Benchmark for CdFe2Sb2P6O24 (R-3)

Lattice constant c: calculated: GGA-PBE 22.28 Å | experiment: 21.996 Å (295 K, powder X-ray diffraction)
Lattice constant a: calculated: GGA-PBE 8.473 Å | experiment: 8.313 Å (295 K, powder X-ray diffraction)